Computed values

DFT (PBE) gives Co3MnO6 (space group R3) a mass density of 6.14 g cm⁻³, a cohesive energy (E_coh) of 4.94 eV/atom and a density of states at the Fermi level of 0.62 per eV per atom. r2SCAN meta-GGA gives Sc4ZrTl3 (space group I4/mcm) a mass density of 7.89 g cm⁻³, an E_hull (compound itself excluded from the hull) of 2 meV per atom, a cohesive energy (E_coh) of 3.85 eV/atom and a density of states at the Fermi level of 0.75 per eV per atom. r2SCAN+D3 gives Mg(OH)2·H2O (space group C2) a volume per atom of 8 Å3/atom. r2SCAN meta-GGA predicts that bismuth fluoride (space group Pnma) has a mass density of 7.94 g cm⁻³, an E_hull (compound itself excluded from the hull) of -314 meV per atom and a cohesive energy (E_coh) of 3.84 eV/atom. As measured, BiF3 (cubic, Fm-3m) has a density of 8.3 g/cm³ (298 K). As measured, BiF3 (phase not stated) has a cohesive energy of 3.47 eV per atom (heats of formation). r2SCANh predicts that defect chalcopyrite cadmium gallium selenide (space group I-4) has a calculated direct band gap of 2.52 eV, a mass density of 5.18 g cm⁻³ and an E_hull (compound itself excluded from the hull) of -20 meV per atom. Experiment gives it a smallest direct gap of 2.41 eV (optical absorption) and a density of 5.34 g/cm³ (thiogallate type (defect chalcopyrite)). r2SCAN meta-GGA predicts that antimony(V) oxide (space group P-1) has a mass density of 4.95 g cm⁻³ and a cohesive energy (E_coh) of 4.04 eV/atom. Experiment gives Sb2O5 (C2/c) a density of 6.7 g/cm³. Experiment gives Sb2O5 (cubic) a cohesive energy of 4.0952 eV per atom (0 K). r2SCAN+rVV10 gives HgPt2Se3 (space group R-3m) a mass density of 9.39 g cm⁻³, an E_hull (compound itself excluded from the hull) of 55 meV per atom and a cohesive energy (E_coh) of 3.88 eV/atom. Experimentally, HgPt2Se3 (jacutingaite, P-3m1) has a density of 10.9 g/cm³ (synthetic). r2SCAN meta-GGA predicts that Mg4Rh7As6 (space group Im-3m) has a volume per atom of 16 Å3/atom. When it is measured, the volume is 15.43 Å³/atom (diffraction).